Calculated properties

formula; space group; theory; volume [Å³/atom]; measured
Ba-Pt compound Ba2Pt; R-3m, #166; r2SCAN; 46; -
ordered Cd0.25Zn0.75O; Pmn21, #31; r2SCAN; 13; -
Ga2SnTe; I-42d; r2SCAN; 30; -
Bi2S3; R-3m; r2SCAN+rVV10; 26; Bi2S3 (Pnma): volume = 25.11 Å³/atom (diffraction)
strontium yttrium fluoride SrYF5; C2/c, #15; r2SCAN; 14; -
strontium lead oxide SrPbO2; Pmmn, #59; r2SCAN+rVV10; 21; -
pyrochlore Y2Ge2O7; Fd-3m; HSE06; 11; Y2Ge2O7 (P41212): volume = 13.02 Å³/atom (diffraction)
hafnium telluride Hf3Te4; P63/m, #176; r2SCAN; 29; -